DFT results

PET-OMAD-S (machine-learned potential) run on Sc6GaSi (P-6m2, hexagonal) finished: compression modulus = 68 GPa
r2SCAN run on VNi5Cu2 (I4/mmm, tetragonal), under biaxial strain of +2.4% in the (001) plane, other dimensions fixed finished: average nearest-neighbor distance ⟨d_NN⟩ = 2.488 Å, smallest first-neighbour distance of nickel = 2.476 Å, distance from Ni to its farthest first-shell neighbor = 2.575 Å
MACE-MPA-0 (machine-learned potential) run on ordered In0.8Ga0.2As0.1P0.1Sb0.8 (C222, orthorhombic) (remark: without LO-TO splitting) finished: highest phonon wavenumber at q = 0 (without LO–TO splitting) = 278 cm^-1
r2SCAN run on TaOsAgO6 (P312, trigonal), biaxially strained by +1% in the (0001) plane finished: (0001) out-of-plane strain = -1.090 %
HSE06+D3(BJ) run on InSbSe2Te (P3m1, trigonal) finished: cell volume per atom = 26 Å³/atom
HSE06 run on La4Ni3PtO10 (P-1), -1% biaxial strain in the (001) plane finished: unit cell dimension a = 5.526 Å, lattice parameter b = 5.557 Å, c-axis lattice parameter = 7.676 Å, calculated density = 7.719 g/cc, average nearest-neighbor distance ⟨d_NN⟩ = 2.038 Å, smallest first-neighbour distance of nickel = 1.855 Å
HSE06+D3(BJ) run on C5H6O2 (P21/c, monoclinic) (remark: doubtful: the cell isn't fully relaxed) finished: computed energy band gap = 4.1 eV
PBEsol run on Ba2AuP (R3m, rhombohedral) finished: formation energy from the elements = -0.8 eV per atom
MACE-MPA-0 (machine-learned potential) run on ordered Cd0.25Zn0.75O (P-4m2, tetragonal) finished: compression modulus = 115 GPa
PBEsol run on SrBiFeZrO6 (R3, rhombohedral) (remark: not the ground state) finished: computed energy band gap = 0.7 eV
PBEsol run on Ba2LaTaO6 (C2/m, monoclinic), ε_[100] = +0.5%, uniaxial finished: cell volume per atom = 16 Å³/atom
DD-RSH-CAM run on ordered Sr0.5Ca0.5F2 (P4/mmm, tetragonal) finished: computed minimum vertical band gap = 13.11 eV
HSE06 run on In4AgAl3 (P4/mmm, tetragonal) finished: DOS near E_F (about ±0.2 eV) = 0.376 states/eV per atom, C11 = 58.76 GPa, C12 = 44.35 GPa, C13 = 58.18 GPa, C33 = 49.71 GPa, C44 = -3.48 GPa
PBEsol run on FeSbSe (P21/c, monoclinic), biaxially strained by +2.4% in the (001) plane finished: conduction-band effective mass = 0.78 m₀
HSE06 run on Ta5W2 (C2/m, monoclinic), biaxially strained by -1.5% in the (001) plane finished: computed energy band gap = 0.0 eV
SevenNet-l3i5 (machine-learned potential) run on ordered PbSi0.25Ge0.75 (R3m, rhombohedral) (remark: doubtful: it relaxed to a cell whose proportions differ from the given one's by over 8%; without LO-TO splitting) finished: highest phonon wavenumber at q = 0 (without LO–TO splitting) = 318 cm^-1
optPBE-vdW run on Pb2Zn3STe4 (R3m, rhombohedral), using the Cd2Zn3STe4 cell parameters finished: conduction-band effective mass = 0.58 m₀
LDA run on C10H8N2 (P21/c) finished: cell volume per atom = 9 Å³/atom [experiment: volume = 10.67 Å³/atom (100 K, diffraction)]
N12 run on ordered LaIr2Ge0.5Si1.5 (P-4m2, tetragonal), biaxially strained by -1.2% in the (001) plane finished: cell volume per atom = 17 Å³/atom
r2SCAN run on MoP (P63/mmc), -2% biaxial strain in the (0001) plane finished: minimum optical phonon frequency ω_min at the Γ point (imaginary modes negative) = 170.8 cm^-1
SevenNet-0 (machine-learned potential) run on CuPtF6 (P-31c, trigonal) finished: C44 = 11.67 GPa, ν_H = 0.353, longitudinal sound speed in the polycrystalline material = 2.938 km/s, polycrystalline transverse sound velocity = 1.400 km/s, Debye temperature from elastic constants = 200.6 K
PBEsol run on SrNiCoSn2 (P4/nmm, tetragonal), biaxially strained by -1% in the (001) plane finished: DOS near E_F (about ±0.2 eV) = 0.876 states/eV per atom, strain energy E_s = 1.172 meV per atom, mean in-plane normal stress in the tension-positive convention = -0.858 GPa
MACE-MPA-0 (machine-learned potential) run on cubic Laves phase ZrNi2 finished: cell volume per atom = 14 Å³/atom [experiment: volume = 13.84 Å³/atom (diffraction)]
r2SCAN run on Co4RhNiAl6 (Imm2), -0.5% uniaxial strain along [001] (remark: doubtful) finished: cell volume per atom = 12 Å³/atom